Computed values

HSE06 run on kesterite AgCuZnSnSe4 finished: calculated lowest direct bandgap = 0.778 eV; vs observed: AgCuZnSnSe4 (alloy, I-4): band gap 1.12 eV (film)
HSE06 run on NaLa2TaO6 in #14, under biaxial strain of -1.6% in the (010) plane finished: calculated lowest direct bandgap = 5.854 eV, energy difference ΔE with respect to the unstrained lattice = 3.786 meV atom⁻¹, mean biaxial stress (tension positive) = -2.801 GPa
PET-MAD-S 1.6 (machine-learned potential) run on SrMg2AsP in #156, periodic 1/1 multilayer finished: κl,avg (300 K) = 6.080 W/(m·K), κ_lat ⊥ c at 300 K = 6.741 W/(m·K), lattice contribution to the c-axis thermal conductivity at 300 K = 4.758 W/(m·K), average lattice thermal conductivity of the isotopically pure crystal at 300 K = 6.154 W/(m·K)
PET-OMat-S (machine-learned potential) run on ScTiRe4 in #216, fixed ScTiMn4 cell (remark: without LO-TO splitting) finished: maximum zone-center phonon frequency (no LO-TO splitting) = 459 cm^-1